Computed values

formula & space group & system & functional & remark & result & observed \\
\hline
ordered Hf0.25Zr0.75O2 & C2/c, monoclinic & - & PBE & - & cell volume per atom 11.5 Å³/atom & - \\
Sn2CoCu4Ag & R3m, rhombohedral & - & PBEsol & - & formation energy from the elements 0.08 eV/atom & - \\
NbKO3 & Amm2, orthorhombic & Amm2 symmetry before relaxation & PBEsol & - & relative total energy (Pm-3m phase taken as zero) -5.93 meV/atom & - \\
Ta3ZrSi4 & Pmm2, orthorhombic & pressure: 4 GPa & PBE & - & calculated Eg 0.00 eV & - \\
NiPt2ZrGe4 & Pm, monoclinic & - & PBEsol & - & cell volume per atom 16.5 Å³/atom & - \\
In2LaN3 & P-3m1, trigonal & P-3m1 configuration, 33% heteroatomic pairs & PET-OMAD-S (machine-learned potential) & - & cell volume per atom 14.2 Å³/atom & - \\
Os & P6_3/mmc, hexagonal & +3% (11-20) biaxial strain, out-of-plane dimension fixed & PBEsol & - & frequency of the lowest Γ-point optical mode (negative values denote imaginary frequencies) 143.3 1/cm & - \\
TiZr2HfO8 & Pm, monoclinic & under biaxial strain of -0.75% in the (100) plane & PBEsol & - & lattice parameter a 5.347 Å; unit-cell parameter b 3.382 Å; lattice constant c 7.522 Å; mass density 6.751 g/cm³; mean NN distance 2.016 Å; distance from titanium to the closest atom in its first coordination shell 1.930 Å & - \\
ZrHf2S5Se & P3m1, trigonal & under biaxial strain of +0.75% in the (0001) plane & PBE+D3(BJ) & - & hole effective mass (harmonic mean over directions) 0.312 m0; strain energy per atom 1.100 meV/atom; half-trace of the in-plane stress tensor (compression negative) 1.181 GPa & - \\
AgV6O15 & Cm, monoclinic & - & PBE+U & - & formation energy from the elements -2.18 eV/atom & - \\
GaP & R-3m, rhombohedral & under biaxial strain of +0.5% in the (11-20) plane & PBEsol & doubtful & average electron effective mass 0.26 m0 & GaP (F-43m): electron mass 0.25 m_e (n-type, cyclotron mass, B along [100], pulsed-field cyclotron resonance) \\
ReMoTe4 & P-6m2, hexagonal & - & r2SCAN+rVV10 & - & D(EF) 0.363 states/eV per atom; spin polarisation in the vicinity of the Fermi level 81.29 %; maximum local spin moment 1.025 Bohr magnetons & - \\
ordered Ga0.5Al0.5N & P4/mmm, tetragonal & under biaxial strain of +0.8% in the (001) plane & SevenNet-0 (machine-learned potential) & - & cell volume per atom 9.1 Å³/atom & - \\
TiBiO3 & R-3c, rhombohedral & - & MACE-MPA-0 (machine-learned potential) & - & frequency of the lowest Γ-point optical mode (negative values denote imaginary frequencies) -144.5 1/cm & - \\
CoPdPt & P3m1 & - & MACE-MPA-0 (machine-learned potential) & - & elastic constant C44 69.92 GPa; ν (Hill average) 0.330; longitudinal acoustic velocity (polycrystalline average) 4.747 km/s; shear sound speed (polycrystalline) 2.392 km/s; Debye temperature derived from elastic moduli 328.7 K & - \\
BN & P-6m2, hexagonal & - & PET-MAD-S 1.6 (machine-learned potential) & doubtful: it includes the strain energy of another functional's geometry & relative total energy (P63/mmc phase taken as zero) -6.51 meV/atom & - \\
PbCl2 & - & sheet & LDA & - & hole effective mass (harmonic mean over directions) 1.862 m0; mean in-plane stiffness (2D Young's modulus) 15.40 N/m & - \\
ZnSiPSb & Pmm2, orthorhombic & - & PET-MAD-S 1.6 (machine-learned potential) & - & formation energy from the elements -0.11 eV/atom & - \\
MgO & R-3m, rhombohedral & under biaxial strain of +1% in the (0001) plane & PBEsol & - & cell volume per atom 9.6 Å³/atom & unstrained MgO (Fm-3m): volume 9.34 Å³/atom (296 K, diffraction) \\
CoLi2Cl4 & Cmmm, orthorhombic & uniaxially strained by +0.5% along [010] & r2SCAN & - & total magnetic moment per atom 0.43 Bohr magnetons per atom & unstrained CoLi2Cl4 (Cmmm): saturation moment per atom 0.34 μB (powder, in a saturating field, 2.5 K, SQUID magnetisation at 70 kOe) \\
Al6WTi & P4/mmm, tetragonal & - & PET-OMAD-S (machine-learned potential) & without LO-TO splitting & highest phonon wavenumber at q = 0 (without LO–TO splitting) 365 1/cm & - \\
polar orthorhombic HfO2 & Pca2_1, orthorhombic & +3% shear, axes [100] and [010] & PET-MAD-S 1.6 (machine-learned potential) & - & strain energy per atom 4.142 meV/atom; shear stress 3.975 GPa & - \\
ordered W0.5Mo0.5O3 & C2/m, monoclinic & - & r2SCAN & - & mass density 5.970 g/cm³; mean NN distance 1.899 Å; lattice parameter a 9.082 Å; unit-cell parameter b 5.378 Å; lattice constant c 5.239 Å; lattice parameter β (conventional cell) 125.2 ° & - \\
NiPtSi2 & Pmc2_1, orthorhombic & -2.25% (001) biaxial strain, out-of-plane dimension fixed & PET-OMat-S (machine-learned potential) & - & strain energy per atom 17.13 meV/atom; half-trace of the in-plane stress tensor (compression negative) -9.474 GPa & - \\